Calculated properties

ZrTiVN3 in P3m1 / r2SCAN / stiffness matrix element C33 477.1 GPa / stiffness matrix element C44 202.2 GPa / polycrystalline Poisson's ratio ν (Hill average) 0.252 / polycrystalline P-wave velocity 8.911 km s⁻¹ / aggregate shear-wave velocity VS 5.131 km s⁻¹ / ΘD (elastic) 786.2 K
AgAl(10-11) surface in No. 166, t_film = 5.1 Å / PW91 (remark: doubtful) / density of states within about 0.2 eV of the Fermi energy 0.355 states/eV per atom
orthorhombic GeS in Pnma, sheet, 2 layers / HSE06@PBE / computed direct band gap 2.108 eV [measured: bulk GeS (Pnma): smallest direct gap = 1.6 eV (single crystal, room-temperature absorption)]
CrSnO4 in Cmmm, (100) surface, 6.5 Å film / PBEsol / magnetic moment 0.33 μB per atom
TaNbVN3 in No. 143, neutral vanadium-on-tantalum antisite, supercell of 36 atoms / PBEsol / mean radial displacement of the defect's first coordination shell (positive outward) -0.043 angstrom / largest displacement of a host atom 0.047 angstrom
Ga2AlSbAs2(11-20) surface in No. 156, t_film = 6.2 Å / PET-MAD-S 1.6 (machine-learned potential) / surface energy γ 0.69 J/m2
BaCu2As2 in No. 139 / PBEsol / average volume per atom 20.0 A^3/atom
NaLaS2 in I41/amd, (110) surface, 6.1 Å film / PBEsol / E_vac − E_CBM 2.45 eV